Calculated properties

InAl$_{2}$P$_{2}$As in P3m1, #156 by GFN1-xTB (tight binding) → shear modulus (Hill average) 26.58 GPa, Young's modulus (Hill average) 70.45 GPa, elastic constant C11 106.4 GPa, elastic constant C12 53.39 GPa, elastic constant C13 43.54 GPa, elastic constant C33 111.4 GPa
ordered GaSe$_{0.25}$S$_{0.75}$ in P3m1, #156, neutral native gallium interstitial, 32-atom cell by PBE+D3(BJ) → largest shift of a host atom 0.260 Å
m-zirconium oxide, neutral interstitial lithium atom, 24-atom cell by GGA-PBE → largest shift of a host atom 0.208 Å
InSbTe$_{3}$ in C2/m, #12, isolated sheet, 1 layer by PBE+D3(BJ) → formation energy -0.1 eV per atom
SrPdPt in Imma, #74 by r²SCAN → density of states within about 0.4 eV of the Fermi level 0.471 states/eV per atom, energy of mixing from SrPt2 and SrPd2 in the Fd-3m structure -10.72 meV/atom
VMnP (100) surface in P4/nmm, #129, 6.9 Å film by GGA-PBE (remark: doubtful) → net magnetic moment 0.5 μB per atom
MnP-type nickel monosilicide by GGA-PBEsol → formation energy -0.6 eV per atom [observed: formation enthalpy = -86.3 kJ/mol, or -0.447 eV/atom]
ordered Ga$_{0.25}$Al$_{0.75}$N in C222, #21, neutral aluminum vacancy (site 2 of 2), under -2.4% of biaxial strain in the (110) plane ({100} on the underlying cubic axes), 32-atom cell by GGA-PBEsol (remark: doubtful: the cell, or its vacuum, may be too small for this result) → mean outward shift of the defect site's first shell of neighbours 0.492 Å, largest shift of a host atom 0.814 Å
ordered Al$_{0.75}$Ga$_{0.25}$P in P-43m, #215 by GGA-PBEsol (remark: doubtful: it includes the strain energy of another functional's geometry) → energy of mixing from AlP and GaP in the F-43m structure 2.831 meV/atom
CaF2 in Fm-3m, neutral F vacancy, 24-atom cell, F-rich by GGA-PBEsol (remark: doubtful: it includes the strain energy of another functional's geometry) → formation energy 6.7 eV
Ag$_{8}$S$_{3}$O in F-43m, #216 by GGA-PBEsol (remark: doubtful: the cell and its end members may not have kept one structure) → energy of mixing from Ag2O and Ag2S in the Pn-3m structure 30.75 meV/atom
Cu2Sb-type manganese aluminum germanide (001) surface, 17.5 Å film by DFT-LDA → net magnetic moment 0.6 μB per atom
pyrite-type silicon diphosphide, neutral silicon-on-phosphorus antisite defect, 24-atom cell by PBEsol+D3(BJ) → density of states within about 0.4 eV of the Fermi level 0.195 states/eV per atom
Ti$_{4}$H$_{5}$ in P-42m, #111, neutral titanium vacancy, 36-atom cell by GGA-PBE → density of states within about 0.4 eV of the Fermi level 0.539 states/eV per atom
NaNCO (11-20) surface in R3m, #160, 8.6 Å film by DFT-LDA → electron affinity 1.9 eV
IrPd2NiGe2 in P4/nmm, (100) surface, 5.6 Å film by r²SCAN → work function 4.8 eV